{"formula": "CsLa4InTe4", "sg": "R-3m", "xc": "r²SCAN+rVV10", "volume [Å³ per atom]": 37.5}
{"formula": "Mn13Ge2I24", "sg": "P-3", "xc": "r²SCAN+U+rVV10", "volume [Å³ per atom]": 33.1}
{"formula": "antifluorite Mg2Ge", "sg": "Fm-3m", "xc": "r²SCAN", "volume [Å³ per atom]": 21.5}
{"formula": "Ba4Sr3O2(O2)5", "sg": "I4/mmm", "xc": "HSE06", "volume [Å³ per atom]": 16.6}
{"formula": "VMoO5(OH)", "sg": "P-1", "xc": "r²SCAN+D4", "volume [Å³ per atom]": 11.4}
{"formula": "CoNiGe", "sg": "P6_3/mmc", "xc": "r²SCAN", "volume [Å³ per atom]": 11.6}
{"formula": "Ca4MgTe3Se2", "sg": "C2/m", "xc": "r²SCAN", "volume [Å³ per atom]": 28.8}
{"formula": "In3VO7", "sg": "R3m", "xc": "r²SCAN", "volume [Å³ per atom]": 14.8}
{"formula": "Ba(PF6)2", "sg": "P-4m2", "xc": "HSE06+D3", "volume [Å³ per atom]": 15.3}
{"formula": "TaTeCl3", "sg": "P2/c", "xc": "r²SCAN", "volume [Å³ per atom]": 28.7}
{"formula": "Tl(IO3)(SeO4)", "sg": "P1", "xc": "r²SCAN+rVV10", "volume [Å³ per atom]": 14.2}
{"formula": "MgZr3C2N2", "sg": "P4/mmm", "xc": "r²SCAN", "volume [Å³ per atom]": 12.3}
{"formula": "Mg3(SO4)2(SeO4)", "sg": "I4_1/amd", "xc": "HSEsol", "volume [Å³ per atom]": 10.4}
{"formula": "Zr3W2Si3C", "sg": "P6_3/mcm", "xc": "r²SCAN", "volume [Å³ per atom]": 15.3}
{"formula": "Na4LiCu5O6F2", "sg": "P2_1/m", "xc": "r²SCAN", "volume [Å³ per atom]": 11.3}
{"formula": "ordered In0.5Al0.5F2", "sg": "Pnma", "xc": "r²SCAN", "volume [Å³ per atom]": 13.6}
{"formula": "tricalcium aluminate", "sg": "I4/mmm", "expt.": "Ca3Al2O6 (Pm-3m): volume = 13.43 Å³/atom (diffraction)", "xc": "r²SCAN", "volume [Å³ per atom]": 11.5}
{"formula": "Y2ScAlO6", "sg": "Cmc21", "xc": "r²SCAN+rVV10", "volume [Å³ per atom]": 12.2}
{"formula": "Ac4Si2AsO8Br", "sg": "P2_1/m", "xc": "r²SCAN+rVV10", "volume [Å³ per atom]": 17.5}
{"formula": "Th2Ir2O7", "sg": "Fd-3m", "xc": "r²SCAN", "volume [Å³ per atom]": 13.1}
{"formula": "Hf3Si2N6", "sg": "R-3m", "xc": "r²SCAN", "volume [Å³ per atom]": 11.3}
{"formula": "LaFe3Si2", "sg": "P6_3/mmc", "xc": "r²SCAN", "volume [Å³ per atom]": 16.3}
{"formula": "HgBeF4", "sg": "Ama2", "xc": "r²SCAN", "volume [Å³ per atom]": 12.3}
{"formula": "alpha-NiMoO4", "sg": "C2/m", "xc": "r²SCAN+U+rVV10", "volume [Å³ per atom]": 12.2}